- monoclinic Sc₆SiC₂I₆ (space group C2/m, monoclinic): rev-vdW-DF2 average volume per atom 24.5 Å³/atom
- orthorhombic In₄SnSb₂Se (space group Ama2, orthorhombic): DFT-PBEsol average volume per atom 33.7 Å³/atom
- Ba2PtCuSb2 (space group P-6m2), +3% biaxial strain in the (0001) plane: MACE-MPA-0 (machine-learned potential) average volume per atom 30.9 Å³/atom
- cubic TiFe₄Ir (space group F4̄3m, cubic): MACE-MPA-0 (machine-learned potential) average volume per atom 12.8 Å³/atom
- TaNbAu6Zn4 (space group P4/mmm), at 15 GPa: DFT-PBEsol average volume per atom 14.7 Å³/atom
- TiMoSi6C8 (space group R3m), at 5 GPa: PET-OMat-S (machine-learned potential) average volume per atom 10.9 Å³/atom
- GeSi7 (space group Cm), -0.8% biaxial strain in the (010) plane: MACE-MPA-0 (machine-learned potential) average volume per atom 20.5 Å³/atom
- Hf2B3 (space group Cmcm): DFT-r2SCAN average volume per atom 11.0 Å³/atom
- rhombohedral LiUO₃ (space group R3̄c, rhombohedral): DFT-r2SCAN average volume per atom 12.8 Å³/atom
- tetragonal AgZnTe₂ (space group I4̄2d, tetragonal), +3% axial strain in the [110] direction: DFT-PBEsol average volume per atom 28.9 Å³/atom
- KCdCO3F (space group P-6m2): DFT-PBEsol average volume per atom 14.0 Å³/atom; vs experiment: volume 14.44 Å³/atom (293 K, diffraction)
- trigonal W₂MoSe₂Te₄ (space group P3m1, trigonal): rev-vdW-DF2 average volume per atom 24.5 Å³/atom